Q: What does r²SCAN give for Ni2PRh in I-4 (remark: the magnetic order is undecided)?
A: The magnetic moment is 0.00 μ_B/atom.

Q: What does r²SCAN give for Cu2Hg3P10 in R3m?
A: The modulus of rigidity (G) is 47 GPa and the elastic modulus (E) is 115 GPa.

Q: What does AFQMC on the volume (with the RPA's size correction) give for Al2CaO4 in P2_1/m?
A: The AFQMC atomic volume is 10.85 Å3/atom, the relative AFQMC correction to the equilibrium volume is 0.7 % and the bulk modulus from auxiliary-field quantum Monte Carlo is 159.5 GPa.
As measured, Al2CaO4 (P21/c) has a volume of 12.73 Å³/atom (diffraction).

Q: What does r²SCAN give for B2FeTc2 in P4/mbm?
A: The largest atom-resolved magnetic moment is 2.86 μ_B, the saturation magnetization is 0.00 T, the absolute spin polarisation at the Fermi level is 0.00 % and the magnetic energy difference ΔE = E_other − EFM (lowest-energy other order) is -81 meV per magnetic atom.